Simulation summary

HSE06 hybrid DFT predicts that monoclinic Tl5SrTiNbSe8 in #7 has a calculated band gap of 2.4 eV.
HSE06 hybrid DFT gives monoclinic HgGaAlGeAs4 in #7 a calculated band gap of 0.9 eV.
r2SCAN meta-GGA predicts that hexagonal Zr3GeN2 in #194 has a calculated band gap of 0.0 eV.
Experimentally, GeSe (orthorhombic, Pnma) has a band gap of 1.16 eV. HSE06 hybrid DFT predicts that monoclinic germanium monoselenide (GeSe) in #12 has a calculated band gap of 0.9 eV.
HSE06 hybrid DFT predicts that trigonal Y2SeS2 in #164 has a calculated band gap of 2.7 eV.
HSE06 hybrid DFT gives tetragonal Ag2BeSiO4 in #82 a calculated band gap of 2.6 eV.
Measurements on Cd0.5Zn0.5Se (alloy, F-43m) find a band gap of 2.1 eV (experimental value quoted from Adachi's 2009 compilation). HSE06 hybrid DFT gives tetragonal ordered Cd0.5Zn0.5Se in #115 a calculated band gap of 1.8 eV.
HSE06 hybrid DFT gives monoclinic K4Hf2(O2)F10 in #12 a calculated band gap of 6.2 eV.
HSE06 hybrid DFT gives monoclinic BaWO3F2 in #4 a calculated band gap of 5.1 eV.
When Al5C3N (alloy, P63/mmc) is measured, the band gap is 2.2 eV. r2SCAN meta-GGA gives hexagonal Al5C3N in #194 a calculated band gap of 1.8 eV.
DD-r2SCANH predicts that orthorhombic SiB4O8 in #32 has a calculated band gap of 11.6 eV.
HSE06 hybrid DFT gives hexagonal Mo2Be2C3 in #194 a calculated band gap of 0.0 eV.
HSE06 hybrid DFT gives Li4Al3Te6I in R3 a calculated band gap of 3.5 eV.
DD-r2SCANH with spin-orbit coupling predicts that BeMoO4 in P3121 has a calculated band gap of 7.4 eV.
G0W0 with spin-orbit coupling predicts that orthorhombic NbO2I in #40 has a calculated band gap of 2.2 eV.
r2SCAN meta-GGA predicts that tetragonal Tl2HgS4 in #121 has a calculated band gap of 0.6 eV.
HSE06 with spin-orbit coupling predicts that rhombohedral GaSiSe in #166 has a calculated band gap of 1.5 eV.
HSE06 hybrid DFT predicts that orthorhombic Ba3BN3 in #63 has a calculated band gap of 1.9 eV.
Experiment gives SmTaO4 (monoclinic) an optical gap of 3.68 eV (diffuse reflectance). HSE06 hybrid DFT gives monoclinic samarium orthotantalate (SmTaO4) in #13 (remark: 4f levels left out) a calculated band gap of 5.6 eV.
HSE06 hybrid DFT predicts that trigonal (SOF3)(BF4) in #156 has a calculated band gap of 6.2 eV.
r2SCAN+rVV10 predicts that monoclinic Te8S in #5 has a calculated band gap of 0.5 eV.
r2SCAN+rVV10 gives trigonal Nb(BO3)(TeO3) in #143 a calculated band gap of 3.2 eV.
HSE06 hybrid DFT gives BaMgTe2O7 in Ama2 a calculated band gap of 3.9 eV.
r2SCAN+rVV10 gives orthorhombic Zn2BeSe3 in #44 a calculated band gap of 2.6 eV.